DFT results

NbBO4 in I41/amd by r²SCAN+rVV10 -> net spin moment 0.00 Bohr magnetons per atom
titanium vanadium carbide TiVC₂ in R3̄m, no. 166 by DFT (r2SCAN) -> elastic shear modulus 217 GPa, Young modulus 522 GPa
wurtsalt ZnZrN₂ by r²SCANh -> formation enthalpy -1.15 eV/atom
Ga3AlN4 in Pm by hybrid DFT (HSE06) -> computed smallest direct gap 3.72 eV [observed: Ga3AlN4 (alloy, P63mc): band gap 3.95 eV (film, 106 nm, 300 K, spectroscopic ellipsometry)]